Simulation summary

- murdochite-type MnMg6O8, under uniaxial strain of -1% in the [001] direction: r²SCAN net magnetic moment 0.20 μB/atom
- Pd5Ni intermetallic (C2/m), cell parameters taken from Pd5Au: HSE net magnetic moment 0.47 μB/atom
- Fe4B3 (C2/c): LDA net magnetic moment 0.95 μB/atom
- chromium cadmium carbide (Cr2CdC) (Cm), up-up-down spin configuration: rVV10 (remark: doubtful) net magnetic moment 0.02 μB/atom
- Co2PtPdNi4 intermetallic (Pmm2): WC net magnetic moment 0.89 μB/atom
- VMnCo4Ga2 intermetallic (R-3m), biaxially strained by +3% in the (0001) plane: r²SCAN net magnetic moment 0.84 μB/atom
- Ni2Au intermetallic (P-3m1): r2SCAN+SOC net magnetic moment 0.46 μB/atom
- Mo3Co3Ni2 intermetallic (Pmm2): AM05 net magnetic moment 0.46 μB/atom
- UIrGa5 (P4/mmm): PBEsol+SOC net magnetic moment 0.00 μB/atom
- chromium manganese oxide (Cr3MnO8) (Cm): HISS net magnetic moment 0.75 μB/atom
- Fe3Sn2 (R-3m), at 3 GPa: mBEEF net magnetic moment 1.34 μB/atom; vs measured: Fe3Sn2 (R-3m) at ambient pressure: net moment = 1.18 μB/atom (roughly, at 5 K)
- Co5Pd3 intermetallic (R3m), under 10 GPa pressure: GGA-PBEsol net magnetic moment 1.21 μB/atom
- ruthenium gallium chloride (RuGaCl6) (R-3), biaxially strained by -3% in the (0001) plane: GGA-PBEsol net magnetic moment 0.12 μB/atom
- MnNi5Ga4 intermetallic (P4/mmm): HSE net magnetic moment 0.61 μB/atom
- FeCo2Ga (Fm-3m), at 6 GPa: LAK net magnetic moment 1.37 μB/atom; vs measured: FeCo2Ga (Fm-3m) at ambient pressure: saturation moment per atom = 1.292 μB
- ScIrCo2 intermetallic (P4/mmm), cell parameters taken from ScIrRh2: LAK net magnetic moment 0.90 μB/atom